Calculated properties

Task: estimate the revPBE result for wurtzite AgI.
Answer: bulk modulus 21 GPa
In experiments on it, the bulk modulus is 23.84 GPa (wurtzite, 298 K, adiabatic, Hill average of measured single-crystal constants, ultrasonic pulse).

Q: What does BEEF-vdW give for ErPdSb [F-43m]?
A: The bulk modulus is 86 GPa.

Q: What does PET-OMat, Reuss's bound at 300 K, on a structure that the potential relaxed and DFT didn't give for helvine (Be3Mn4O12SSi3)?
A: The bulk modulus is 107 GPa.
In experiments on it, the bulk modulus is 111 GPa (helvite, single crystal, single-crystal compression).

Task: estimate the SCAN result for cubic BaTiO3 [Pm-3m].
Answer: bulk modulus 183 GPa
Measurements on it find a bulk modulus of 200 GPa (cubic perovskite).

Task: estimate the revPBE result for half-Heusler BiLaPd.
Answer: bulk modulus 65 GPa

Task: estimate the rVV10 result for Ca2N [R-3m].
Answer: bulk modulus 36 GPa
As measured, it has a bulk modulus of 45 GPa (synchrotron powder XRD in a diamond-anvil cell at room temperature).

Q: What does HSE06 hybrid DFT give for CePO4 [P21/c]?
A: The bulk modulus is 114 GPa.
As measured, it has a bulk modulus of 121 GPa (polycrystal).

Task: estimate the HSE06+D3 result for hexagonal GaS.
Answer: bulk modulus 41 GPa
In experiments on it, the bulk modulus is 37 GPa.

Q: What does SCAN give for CNb2Sn MAX phase?
A: The bulk modulus is 173 GPa.
In the lab, it shows a bulk modulus of 180 GPa (211 MAX phase, hexagonal, powder, 300 K, high-pressure synchrotron XRD in DAC).

Q: What does GGA-PBE give for α-Sn [Fd-3m]?
A: The bulk modulus is 36 GPa.
Measurements on Sn (Fd-3m) find a bulk modulus of 42.5 GPa (semiconducting form).

Q: What does rev-vdW-DF2 give for AlC3Ta4 MAX phase?
A: The bulk modulus is 244 GPa.
In the lab, it shows a bulk modulus of 261 GPa (powder, anvil cell compression).

Q: What does r²SCAN, Reuss's bound at 300 K give for B6Gd [Pm-3m]?
A: The bulk modulus is 170 GPa.
When B6Gd (Pm-3m) is measured, the bulk modulus is 190 GPa (single crystal, 298 K, X-ray compression).

Task: estimate the r²SCAN0 result for wolframite InTaO4 [P2/c].
Answer: bulk modulus 206 GPa
Experiment gives it a bulk modulus of 179 GPa (powder, X-ray diffraction under pressure).

Q: What does PET-OMat, Reuss's bound at 300 K, on a structure that the potential relaxed and DFT didn't give for cubic BaSnO3 [Pm-3m]?
A: The bulk modulus is 126 GPa.
In experiments on it, the bulk modulus is 145.87 GPa (ceramic, 298 K, 95% dense, derived from measured E and G).

Task: estimate the B3LYP result for alpha-AlC2Ti3.
Answer: bulk modulus 164 GPa
Measurements on AlC2Ti3 (P63/mmc) find a bulk modulus of 165 GPa (sound velocities).

Task: estimate the r²SCAN, Reuss's bound at 300 K result for orthorhombic GaLaO3.
Answer: bulk modulus 172 GPa
When it is measured, the bulk modulus is 165 GPa (second-order Birch-Murnaghan fit to published V-P data).

Q: What does SCAN, Reuss's bound, as under hydrostatic pressure give for bertrandite (Be4H2O9Si2)?
A: The bulk modulus is 64 GPa.
When it is measured, the bulk modulus is 72 GPa (bertrandite, high-pressure X-ray diffraction).

Q: What does rev-vdW-DF2 give for MgCu2-type Al2La?
A: The bulk modulus is 69 GPa.
In the lab, it shows a bulk modulus of 69 GPa.

Q: What does PBE0 give for α-Li2IrO3 [C2/m]?
A: The bulk modulus is 101 GPa.
When it is measured, the bulk modulus is 106 GPa (single crystal, synchrotron single-crystal XRD to 3.8 GPa).

Task: estimate the GGA-PBEsol result for NaCl-type TeYb.
Answer: bulk modulus 45 GPa
In experiments on it, the bulk modulus is 46 GPa (298 K).

Q: What does RPBE give for fluorite-type SrCl2 [Fm-3m]?
A: The bulk modulus is 28 GPa.
As measured, SrCl2 (Fm-3m) has a bulk modulus of 34.3 GPa (195 K, from ultrasonic pulse-echo elastic constants).

Task: estimate the optB86b-vdW result for rock-salt YbS [Fm-3m].
Answer: bulk modulus 69 GPa
In the lab, it shows a bulk modulus of 74 GPa.

Task: estimate the BLYP result for scheelite-type CaMoO4.
Answer: bulk modulus 69 GPa
Experimentally, CaMoO4 (I41/a) has a bulk modulus of 81.5 GPa (scheelite, 298 K, isothermal, K' fixed at 4, high-pressure X-ray diffraction).

Q: What does r²SCAN+D4 give for α-Zr [P63/mmc]?
A: The bulk modulus is 96 GPa.
In experiments on it, the bulk modulus is 89.8 GPa.

Q: What does r2SCAN meta-GGA give for C4K2N4Zn [Fd-3m]?
A: The bulk modulus is 19 GPa.

Q: What does r²SCAN, Reuss's bound, as under hydrostatic pressure give for ClFeO [Pmmn]?
A: The bulk modulus is 16 GPa.
In the lab, it shows a bulk modulus of 45 GPa (ClFeO type, 6 K, XRD equation of state).

Task: estimate the r²SCAN+rVV10 result for cubic Cl3CsPb.
Answer: bulk modulus 27 GPa
As measured, it has a bulk modulus of 20.5 GPa (cubic perovskite, 323 K, adiabatic, from single-crystal constants, pulse ultrasonic elastic constants).

Q: What does r2SCAN meta-GGA give for B3 BeTe?
A: The bulk modulus is 59 GPa.
Measurements on it find a bulk modulus of 66.8 GPa (zinc blende (B3), powder, 300 K).

Q: What does optB86b-vdW give for sillenite Bi12O20Si?
A: The bulk modulus is 64 GPa.
Measurements on Bi12O20Si (I23) find a bulk modulus of 63 GPa (powder, synchrotron X-ray diffraction under pressure).

Q: What does PBE, Reuss's bound, as under hydrostatic pressure give for CeVO4 [I41/amd]?
A: The bulk modulus is 94 GPa.
Experimentally, it has a bulk modulus of 112 GPa (powder, high-pressure XRD).

Task: estimate the r2SCAN meta-GGA result for CaPtO3 [Cmcm].
Answer: bulk modulus 168 GPa

Task: estimate the HSE06+D3 result for NaNO2 [Imm2].
Answer: bulk modulus 31 GPa
When it is measured, the bulk modulus is 21.9 GPa (single crystal, diamond-anvil single-crystal XRD).